Calculated properties

According to r2SCAN+D3(BJ), Ca2MgInO (P4/mmm) has a cell volume per atom of 20.4 Å^3/atom.
At the r2SCAN+rVV10 level, double perovskite Ca2CoTeO6 shows a cell volume per atom of 11.6 Å^3/atom.
According to SevenNet-0 (machine-learned potential), Ni5Al3 (Cmmm) has a cell volume per atom of 11.7 Å^3/atom.
At the PET-OMat-S (machine-learned potential) level, LaPt2Ge (Pnma) shows a cell volume per atom of 20.3 Å^3/atom.
At the PBEsol level, ZrSnS4 (Imma) shows a cell volume per atom of 23.1 Å^3/atom.
Experiment gives CrPt3 (Pm-3m) a volume of 14.52 Å³/atom (diffraction). According to PET-OMat-S (machine-learned potential), L12 CrPt3 (Pm-3m) has a cell volume per atom of 14.9 Å^3/atom.
According to r2SCAN, K2RuBr6 (C2/m) has a cell volume per atom of 30.9 Å^3/atom.
At the r2SCAN level, ZnHfN2 (R-3m) shows a cell volume per atom of 13.7 Å^3/atom.
At the PET-OMat-S+D3(BJ) (machine-learned potential) level, Ag2CdSiSeTe3 (Cm) shows a cell volume per atom of 29.2 Å^3/atom.
Measurements on MoGe2 (Pnma) find a volume of 15.65 Å³/atom (diffraction). According to PET-OMat-S (machine-learned potential), MoGe2 (P6222) has a cell volume per atom of 15.4 Å^3/atom.
According to PBEsol, Cu8Sn (I4/mmm) has a cell volume per atom of 12.4 Å^3/atom.
At the EAM (force field) level, FePd3Au (C2/c) shows a cell volume per atom of 14.5 Å^3/atom.